Calculated properties

Within RPBE, B19 AuTi(110) surface (space group Pmma) (slab thickness = 4.9 Å) is found to have an average DOS within approximately ±0.2 eV of the Fermi level of 1.189 states/eV per atom, a near-E_F spin polarization of 13.46 % and a highest spin moment of any atom of 0.685 Bohr magnetons.
W substituting for V in rutile VO2 (space group P42/mnm) (12.5% W) was studied in LDA, where its lattice parameter a equals 4.571 Å, its length of lattice vector c equals 2.743 Å, its average distance from the dopant site to its 6 nearest neighbors equals 1.927 Å and its volume change per atom equals 2.370 %.
Within rVV10, substitutional Sn on the Sb site in GaGe₂SbSeTe₄ (space group P3m1) (substituted fraction x = 1/4) is found to have a lattice parameter a of 4.219 Å, a length of lattice vector c of 16.82 Å, an average distance from the dopant site to its 6 nearest neighbors of 3.146 Å and a volume change per atom of -0.214 %.
Within GGA-PBEsol, As₃RbZn₄ (space group P4/mmm) is found to have a lattice parameter a of 4.137 Å and a length of lattice vector c of 10.24 Å. Experiment gives it a = 4.171, c = 10.355 Å (200 K, diffraction).
Al3AsSb2 (space group P3m1) was studied in GGA-PBEsol, where its lattice parameter a equals 4.235 Å and its length of lattice vector c equals 20.95 Å.
The (110) surface of CoNiSi (space group F-43m) (7.6 Å film) was studied in GGA-PBE, where its mean nearest-neighbour distance equals 2.252 Å, its extent of the slab's atomic coordinates along the surface normal equals 6.236 Å and its minimum atomic pair distance r_min equals 2.199 Å.
Substitutional Ni on the Ru site in CoRuSi (space group P6̄2m) (dopant: Ni, 11.1%) was studied in GGA-PBEsol (remark: doubtful), where its total spin magnetic moment of the cell equals 11.51 Bohr magnetons.
A neutral vacant Se site (site 4 of 4) in ordered W₀.₂₅Mo₀.₇₅Se₂ (space group P6̄m2) (48-atom supercell) was studied in r2SCAN+D3(BJ)-ATM, where its calculated widest band gap in the vicinity of the Fermi level equals 0.307 eV and its calculated ε(lowest unoccupied) − ε(highest occupied) equals 0.307 eV.
Within PBE+D4, the (10-10) surface of wurtzite CdSe (space group P63mc) (11.2 Å film) is found to have a surface energy per unit area of 0.40 J m⁻².
Within PET-OMat-S (machine-learned potential), a neutral Se vacancy (2-fold site) in CsFeSe2 (space group Immm) (32-atom cell, from the pure elements) is found to have a formation enthalpy of 1.77 eV.
Within GGA-PBEsol, GeO₈SiZr₂ (space group I4̄) is found to have an average volume per atom of 10.2 Å3/atom.
CdHg₄Te₆Zn (space group C2) was studied in GGA-PBEsol, where its mass density equals 8.236 g/cm3, its mean nearest-neighbour distance equals 2.709 Å, its lattice parameter a equals 21.32 Å, its b lattice parameter equals 4.560 Å, its length of lattice vector c equals 7.641 Å and its lattice angle β of the conventional cell equals 108.7 °.